Within DFT-PBE, ReO3-type tungstia ((110) in-plane biaxial strain of -3%, no out-of-plane cell relaxation) (remark: without LO-TO splitting) is found to have a highest Γ-point phonon frequency of 704 1/cm.
Within DFT (LDA), GaSc3N4 [P-43m, #215] is found to have an atomic volume of 13.2 Å³ per atom.
NbTi3O8 [C2/m, #12] ((001) in-plane biaxial strain of +1.5%, no out-of-plane cell relaxation) was studied in DFT-PBE, where its mean nearest-neighbour distance equals 2.001 Å, its shortest Nb–neighbor distance in the first coordination shell equals 2.009 Å and its maximum distance from Nb to its first-shell neighbors equals 2.041 Å.
NaAgClBr [R3m, #160] ((0001) biaxial strain, ε = -1.5%) was studied in DFT-PBEsol, where its a equals 3.996 Å, its unit-cell edge length c equals 19.49 Å, its crystal density equals 4.550 g/cm^3, its mean nearest-neighbour distance equals 2.779 Å, its shortest Na–neighbor distance in the first coordination shell equals 2.779 Å and its maximum distance from Na to its first-shell neighbors equals 2.947 Å.
tiemannite (mercury(II) selenide) ((111) biaxial strain, ε = +2.4%) was studied in DFT-PBEsol, where its minimum optical phonon frequency ω_min at the Γ point (imaginary modes negative) equals 117.3 1/cm.
GeSi2 [Imm2] (-0.8% biaxial strain in the (001) plane) was studied in PET-OMAD-S (machine-learned potential) (remark: without LO-TO splitting), where its highest Γ-point phonon frequency equals 480 1/cm.
Mn5Co3 [Im-3m, #229] was studied in DFT-PBEsol (remark: doubtful), where its crystal density equals 8.403 g/cm^3, its mean nearest-neighbour distance equals 2.438 Å, its a equals 5.630 Å and its average Mn-site bond length (8 nearest neighbors) equals 2.438 Å.
Measurements on unstrained BaPSe3 (P21/c) find a volume of 28.68 Å³/atom (diffraction). BaPSe3 [P2_1/c, #14] (+1.6% uniaxial strain parallel to [001]) was studied in PET-OMat-S (machine-learned potential), where its atomic volume equals 30.6 Å³ per atom.
Within DFT-PBEsol, InGe [Pm-3m, #221] is found to have a mean density of states in a window of roughly ±0.2 eV centred on EF of 0.490 states/eV per atom and a mean magnitude of the group velocity on the Fermi surface of 12.43 10⁵ m/s.
diindium monoxide (In2O) [Pn-3m, #224] was studied in DFT-r2SCAN, where its atomic volume equals 21.3 Å³ per atom.
SnSiO4 [P-3m1, #164] was studied in DFT-PBE (remark: doubtful), where its formation enthalpy equals -1.82 eV atom⁻¹.
HfVSe4 [P2/m, #10] (pressurized to 4 GPa) was studied in PBE+D3(BJ), where its total magnetic moment per atom equals 0.18 Bohr magnetons per atom.
Within DFT-PBEsol, Na2LaNdO4 [I-4m2] (+1% uniaxial strain along [110]) is found to have an avg. transverse strain εT of -0.342 %.
Ti3MoS8 [P-6m2, #187] was studied in DFT-PBE (remark: doubtful), where its mean density of states in a window of roughly ±0.4 eV centred on EF equals 0.260 states/eV per atom.
PdAu [I4/mmm, #139] was studied in WC (remark: doubtful: the average over energy may be far from the value at the Fermi level itself, and can even change the other way), where its mean density of states in a window of roughly ±0.4 eV centred on EF equals 0.759 states/eV per atom.
Within DFT-PBE, CdO [Fm-3m] (+1.6% uniaxial strain along [110]) is found to have a strain energy of 1.210 meV per atom and a uniaxial stress (tension positive) of 1.862 GPa.
Within DFT-PBEsol, CoRu3Ge2Si2 [Pm, #6] is found to have a formation enthalpy of -0.41 eV atom⁻¹.
KBiO2 [R-3m] (at 2.5 GPa) was studied in DFT-r2SCAN, where its electron effective mass equals 0.36 mₑ.
tetragonal silver indium disulfide ((110) biaxial strain, ε = +2%) was studied in PET-OMat-S (machine-learned potential), where its strain energy equals 5.061 meV per atom and its direction-averaged in-plane stress σip (positive for tension) equals 1.598 GPa.
InGaTe3 [R32, #155] was studied in r²SCAN+SOC, where its atomic volume equals 30.5 Å³ per atom.
Within DFT-r2SCAN, PbCdSe2 [P3m1, #156] (pressurized to 2 GPa) (remark: doubtful) is found to have a directionally averaged hole effective mass (harmonic mean) of 0.532 mₑ.
Ba5V2BiO10 [Cm, #8] was studied in DFT-r2SCAN, where its total magnetic moment per atom equals 0.17 Bohr magnetons per atom.
Within PET-OMat-S (machine-learned potential), Ag5CuSn2 [Pmm2, #25] ((010) in-plane biaxial strain of -3%, no out-of-plane cell relaxation) is found to have a strain energy of 18.46 meV per atom and a direction-averaged in-plane stress σip (positive for tension) of -5.795 GPa.
NbMoN2 [P3m1] (at 8 GPa) was studied in DFT-PBEsol, where its volumetric strain equals -3.210 %.